Simulation summary

We ran r²SCAN on NiB (nickel monoboride) (Cmcm, no. 63) and found that its calculated bandgap energy is 0.0 eV. As measured, it has a band gap of 0 eV (metallic, no gap).
We ran r²SCAN on Ti$_{2}$Ni$_{9}$Rh (P4/mmm, no. 123) and found that its calculated bandgap energy is 0.0 eV.
When a configurationally random alloy of AlSbP (P content 50.9%) (F$\bar{4}$3m, no. 216) is calculated with HSE, the calculated bandgap energy is 1.7 eV.
We ran r2SCAN+U on Y$_{2}$NiMnO$_{6}$ (yttrium nickel manganite) (P2$_{1}$/c, no. 14) and found that its calculated bandgap energy is 2.1 eV. In experiments on it, the band gap is 1.68 eV (monoclinic B-site ordered double perovskite, ceramic, UV-visible absorption).
We ran HSE on a random alloy of Si0.933Ta0.067C (F-43m) and found that its calculated bandgap energy is 0.5 eV.
When MgNi$_{2}$O$_{4}$ (I4$_{1}$/a, no. 88) is calculated with r²SCAN, the calculated bandgap energy is 0.2 eV.
We ran HSE on a configurationally random alloy of AgGa(S$_{0.375}$Se$_{0.625}$)$_{2}$ (I$\bar{4}$2d, no. 122) and found that its calculated bandgap energy is 1.7 eV.
When a configurationally random alloy of InPSb (Sb content 37.8%) (F$\bar{4}$3m, no. 216) is calculated with HSE, the calculated bandgap energy is 0.7 eV.
We ran r2SCAN+U+rVV10 on Ca$_{3}$MnBr$_{8}$ (R$\bar{3}$m, no. 166) and found that its calculated bandgap energy is 4.0 eV.
When Ca$_{3}$VN$_{3}$ (Cmcm, no. 63) is calculated with r²SCAN, the calculated bandgap energy is 1.1 eV.
We ran HSE on a configurationally random alloy of Ni(Ta$_{0.75}$Sb$_{0.25}$)$_{2}$O$_{6}$ (P4$_{2}$/mnm, no. 136) and found that its calculated bandgap energy is 4.6 eV.
When a random alloy of Hf0.1Zr0.9S3 (P21/m) is calculated with HSE, the calculated bandgap energy is 2.0 eV.
When a configurationally random alloy of Lu$_{0.25}$Tb$_{0.75}$VO$_{4}$ (I4$_{1}$/amd, no. 141) is calculated with HSE (remark: 4f levels left out), the calculated bandgap energy is 4.5 eV.
We ran HSE on a configurationally random alloy of Ti$_{0.367}$Zr$_{0.633}$S$_{3}$ (P2$_{1}$/m, no. 11) and found that its calculated bandgap energy is 1.6 eV.
When a random alloy of Cu2CdSiSe1.5S2.5 (Pmn21) is calculated with HSE, the calculated bandgap energy is 2.0 eV.
We ran r²SCAN on Cu$_{2}$IrO$_{5}$ (C2/c, no. 15) and found that its calculated bandgap energy is 0.0 eV.
We ran HSE on a configurationally random alloy of Hf$_{0.889}$Zr$_{0.111}$Se$_{2}$ (P$\bar{3}$m1, no. 164) and found that its calculated bandgap energy is 1.1 eV.
We ran HSE on a configurationally random alloy of La$_{0.25}$Sc$_{0.75}$VO$_{4}$ (I4$_{1}$/amd, no. 141) and found that its calculated bandgap energy is 4.2 eV.
When a configurationally random alloy of ZnGaRhO$_{4}$ (Fd$\bar{3}$m, no. 227) is calculated with HSE, the calculated bandgap energy is 3.5 eV.
When a configurationally random alloy of CaMo$_{0.25}$Mn$_{0.75}$O$_{3}$ (Pnma, no. 62) is calculated with HSE, the calculated bandgap energy is 1.9 eV.
When a random alloy of CaV1.5Rh0.5O4 (P21/c) is calculated with HSE, the calculated bandgap energy is 2.6 eV.
We ran HSE on a random alloy of GdYWO6 (P212121) and found that its calculated bandgap energy is 5.0 eV.
When a random alloy of Mo0.743W0.257Se2 (R3m) is calculated with HSE, the calculated bandgap energy is 1.4 eV.
We ran HSE on a configurationally random alloy of SnSSe (Se content 90%) (Pnma, no. 62) and found that its calculated bandgap energy is 1.1 eV. In experiments on undoped SnS0.1Se0.9 (alloy, orthorhombic layered, Pnma), the band gap is 0.86 eV (diffuse reflectance UV-Vis spectroscopy).